compound, symmetry, system, theory, result, experiment
NbV2S, Cmcm, -, r²SCAN, bulk modulus 214 GPa, -
LaScHfO5, #62, -, r²SCAN, net moment 0.0 μB/atom, -
KMn2H5, Cmmm, -, r²SCAN, volume 11 Å³/atom, -
Mn5Ir3, #115, -, r²SCAN with spin-orbit coupling in second variation, orbital moment of the most magnetic atom in r2SCAN 0.021 μB, -
CaCuBi, #194, -, r²SCAN, energy given off on taking up N2 0.90 eV per molecule; mass that the first step takes up as N2 1.5 %, -
Y5Si2, #12, -, r²SCAN, net moment 0.0 μB/atom, -
CrNiAg2, Pma2, -, r²SCAN, energy of formation 0.1 eV/atom, -
Zn2PN3, #9, -, HSE, calculated band gap 4.1 eV, "Zn2PN3 (Cmc21): band gap = 3.8 eV (powder, 295 K, diffuse reflectance)"
RbSr2AsI2, #194, -, r²SCAN, energy of formation -1.7 eV/atom, -
SrV2O4Se2, #1, -, r²SCAN, energy of formation -2.2 eV/atom, -
PaZrOs, #107, -, r²SCAN, volume 21 Å³/atom, -
NiSbO(PO4), #19, -, r²SCAN+U+rVV10, net moment 0.0 μB/atom, -
YMo4N5, #51, -, r²SCAN+rVV10, energy of formation -0.9 eV/atom, -
La2NiCoO6, #14, -, r²SCAN+U, volume 11 Å³/atom, -
Fe3Pt5, #72, -, r²SCAN, largest atomic moment 3.41 μB; magnetisation 1.19 T; size of the spin polarisation at Fermi level 46 %; lead of parallel spins over the best other order 83 meV per magnetic atom, -
Tb2FeCoC2, P42/mcm, -, r²SCAN, spin polarisation of a current along its best direction 0.00 %; largest altermagnetic splitting 0.00 eV; mean altermagnetic splitting 0.000 eV; lead of the best altermagnetic order over the best other -18.7 meV per magnetic atom, -
YNiO(BO3), #62, -, r²SCAN+U, energy of formation -2.7 eV/atom, -
GeTaO4, P212121, -, r²SCAN, volume 15 Å³/atom, -
Nd2PtGe2, #141, -, r²SCAN, volume 24 Å³/atom, -
Ti2MnFeRuCu, P4/nmm, -, r²SCAN, energy of formation -0.3 eV/atom, -
Mn3BSb, Pm-3m, -, r²SCAN, shear modulus 59 GPa; Young's modulus 149 GPa, -
Cu2RuO3, #1, -, r²SCAN, density 6.58 g/cm³; energy above competing phases 68 meV/atom; cohesive energy 4.55 eV/atom; states at Fermi level 0.24 per eV per atom, -
CoZn2Si, #4, -, r²SCAN, energy of formation -0.2 eV/atom, -
Cu6PdAl7Se14, #115, -, GGA-PBEsol, bulk modulus 74 GPa, -
Al2SnSi2, #194, -, r²SCAN, net moment 0.0 μB/atom, -
WAlCN, #186, -, r²SCAN, density 10.48 g/cm³; energy above competing phases 355 meV/atom; cohesive energy 6.54 eV/atom, -
MoSi3, #136, -, r²SCAN, calculated band gap 0.0 eV, -
Mn2Fe5GaN8, #119, "double counting: following, bands: r2scan, kelvin: 600", r²SCAN+DMFT at 600 K, "magnetic ions' share of the states at the poorer edge of the gap by DMFT, taken as 0 if there is no gap or a wide band sets it 0.00 %", -
RuOs2O6, #60, (110) face, r²SCAN, work function 4.7 eV, -
Cu2Ta2Se5, #149, -, r²SCAN+rVV10, volume 20 Å³/atom, -
Zn2ZrS4, #6, -, r²SCAN+rVV10, energy of formation -1.3 eV/atom, -
CoPd2ZrO6, #1, -, r²SCAN+U, largest atomic moment 2.59 μB; magnetisation 0.00 T; lead of parallel spins over the best other order -10 meV per magnetic atom, -